Computed values

NaNiMnO₄ [R3̄m] / DFT-r2SCAN / average volume per atom 10.2 Å³ per atom
cinnabar-type mercury(II) oxide / r2SCAN+rVV10 / average volume per atom 16.0 Å³ per atom [experiment: HgO (Imm2): volume 16.13 Å³/atom (diffraction)]